Simulation summary

- orthorhombic TaNbAs2 (Imm2), +1% biaxial strain in the (001) plane: r²SCAN lattice constant a 3.476 Å, lattice constant b 3.490 Å, lattice constant c 11.65 Å, density 9.952 g/cm³, mean distance to the nearest neighbour 2.623 Å, shortest distance from Nb to its first shell of neighbours 2.624 Å
- TaCu (C2/m), -1.5% uniaxial strain along [100]: GGA-PBEsol lattice constant a 12.29 Å, lattice constant b 4.175 Å, density 13.59 g/cm³, mean distance to the nearest neighbour 2.487 Å, mean transverse strain 0.666 %
- monoclinic CaZrPd4P4 (C2/m), +1% biaxial strain in the (100) plane: r²SCAN lattice constant a 10.61 Å, lattice constant b 4.047 Å, lattice constant c 8.167 Å, density 6.981 g/cm³, mean distance to the nearest neighbour 2.437 Å, shortest distance from Ca to its first shell of neighbours 3.110 Å
- tellurium-I, +2% biaxial strain in the (0001) plane: GGA-PBE lattice constant a 4.601 Å, lattice constant c 5.889 Å, density 5.889 g/cm³, mean distance to the nearest neighbour 2.878 Å, shortest distance from Te to its first shell of neighbours 2.878 Å, longest distance from Te to its first shell of neighbours 3.560 Å; vs expt.: unstrained Te (hexagonal-rhombohedral, P3121): density = 6.24 g/cm³ (293 K); unstrained Te (trigonal, P3121): a = 4.457, c = 5.929 Å (300 K)
- orthorhombic TaW2ReSe8 (Pmm2), -1.6% uniaxial strain along [001]: PBE+D3(BJ) lattice constant a 3.344 Å, lattice constant b 12.47 Å, lattice constant c 5.639 Å, density 9.655 g/cm³, mean distance to the nearest neighbour 2.530 Å, shortest distance from Se to its first shell of neighbours 2.511 Å
- monoclinic LiBaMnF6 (Cc): PBE+U lattice constant a 5.252 Å, lattice constant b 9.497 Å, lattice constant c 11.17 Å, β of the conventional cell 91.40 °
- HfTi3Si4 (Pm): r²SCAN lattice constant a 5.059 Å, lattice constant b 3.666 Å, lattice constant c 6.615 Å, density 5.880 g/cm³, mean distance to the nearest neighbour 2.500 Å, β of the conventional cell 90.50 °
- tetragonal Na4IrO4 (I4/m): GGA-PBEsol lattice constant a 7.090 Å, lattice constant c 4.697 Å, density 4.897 g/cm³, mean distance to the nearest neighbour 2.084 Å, shortest distance from Na to its first shell of neighbours 2.295 Å, longest distance from Na to its first shell of neighbours 2.495 Å; vs expt.: a = 7.184, c = 4.725 Å (tetragonal, 300 K, powder XRD)
- rhombohedral InBPAs (R3m): GGA-PBE lattice constant a 3.718 Å, lattice constant c 19.62 Å, density 4.910 g/cm³, mean distance to the nearest neighbour 2.223 Å, shortest distance from B to its first shell of neighbours 2.066 Å, longest distance from B to its first shell of neighbours 2.221 Å
- trigonal In3GaSe4 (P3m1), +2% biaxial strain in the (0001) plane: PBE+D3(BJ) lattice constant a 4.045 Å, lattice constant c 16.36 Å, density 5.230 g/cm³, mean distance to the nearest neighbour 2.634 Å, shortest distance from Ga to its first shell of neighbours 2.564 Å, longest distance from Ga to its first shell of neighbours 2.632 Å
- orthorhombic Li2La2Si2Ge (Cmc2_1): GGA-PBEsol lattice constant a 4.475 Å, lattice constant b 18.70 Å, lattice constant c 6.882 Å, density 4.850 g/cm³, mean distance to the nearest neighbour 2.706 Å
- tetragonal MgAlCH (P4/mmm): GGA-PBEsol lattice constant a 3.022 Å, lattice constant c 4.325 Å, density 2.704 g/cm³, mean distance to the nearest neighbour 2.137 Å